| crystal | space group | measured | method | result |
|---|---|---|---|---|
| potassium yttrium thorium sulfide K₄Y₃ThS₈ | R3̄m | - | r2SCAN+rVV10 | Y 4d PDOS at EF (states/eV/Y atom) 0.75; Th 6d PDOS at EF (states/eV/Th atom) 1.13; Th 5f PDOS at EF (states/eV/Th atom) 0.19; S 3p PDOS at EF (states/eV/S atom) 0.057 |
| titanium vanadium sulfide Ti₂VS₆ | P1̄ | - | r2SCAN+rVV10 | shortest V–S bond length 2.27 angstrom; shortest Ti–S bond length 2.30 angstrom |
| CrON | C2/m | - | r2SCAN | O quadrupolar coupling magnitude 1.75 MHz; highest O NQR frequency 0.473 MHz; electric field gradient (EFG) Vzz at nitrogen nuclei 5.42 ×10²¹ V/m²; η of the EFG at N 0.13; N quadrupolar coupling magnitude 2.68 MHz; highest N NQR frequency 2.10 MHz |
| intermetallic CsRbNaBi | P6₃mc | - | r2SCAN+rVV10 | number of 5p electrons per cesium atom in filled states 6.0; mean energy of the filled cesium 5p states measured from the valence band edge -9.61 eV; number of 4p electrons per rubidium atom in filled states 6.0; mean energy of the filled rubidium 4p states measured from the valence band edge -12.36 eV; number of 6s electrons per bismuth atom in filled states 1.8; mean energy of the filled bismuth 6s states measured from the valence band edge -9.02 eV |
| Ti₂PS | R3m | - | r2SCAN | ωp 3.82 eV; RMS Fermi velocity 3.50 ×10⁵ m/s; ρλ 12.1 ×10⁻¹⁶ Ω m²; lowest plasma frequency ωp 3.68 eV; max. plasma freq. 4.10 eV; ρλ along the most favorable axis 10.4 ×10⁻¹⁶ Ω m² |
| intermetallic ScMg₂Ni | I4/mmm | - | r2SCAN | number of 3d electrons per scandium atom in filled states 2.2; EF-referenced center of mass of the occupied Sc 3d partial DOS -1.74 eV; number of 3d electrons per nickel atom in filled states 9.0; EF-referenced center of mass of the occupied Ni 3d partial DOS -1.96 eV |
| moschelite (HgI) | - | band gap 2.37 eV (at 300 K, by optical absorption, on a single crystal) | HSE06 | calculated VBM–CBM gap 2.18 eV |
| barium telluride Ba₂Te₃ | P1̄ | - | r2SCAN+rVV10 | B/G 2.89; vl 2.83 km/s; speed of sound (transverse waves) 1.38 km/s; average elastic wave velocity vm 1.55 km/s; characteristic Debye temperature Θ 133 K; glass limit of κ_lat 0.26 W m⁻¹ K⁻¹ |